Simulation summary

| Formula | Space group | expt. | Functional | Volume [Å3/atom] |
|---|---|---|---|---|
| K3SmAs2S8 | C2/c, no. 15 | volume 27.49 Å³/atom (220 K, diffraction) | r2SCAN+rVV10 | 27 |
| Ba2Mg4AlGe3 | P-4m2 | - | r2SCAN | 25 |
| GdDyH2Br4 | P-6m2, no. 187 | - | r2SCAN+rVV10 | 22 |
| Am(H2SO4)2(HSO4)2 | P-1 | - | r2SCAN+rVV10 | 12 |